r²SCAN run on ReWCr10 [C2/m, no. 12] (remark: doubtful) finished: heat of formation = 0.08 eV per atom
PET-OMAD-S (machine-learned potential) run on NaCl-type indium monoarsenide finished: volume per atom = 22.6 Å3/atom; vs lab value: InAs (F-43m): volume = 27.79 Å³/atom (diffraction)
GGA-PBEsol run on BaAg2TiF8 [P2/m, no. 10], ε_biax = -1.5% in the (100) plane finished: calculated VBM–CBM gap = 1.80 eV
r²SCAN run on Ag3PdNi [P2/m, no. 10], pressure: 16 GPa finished: magnetic moment per atom = 0.09 μB per atom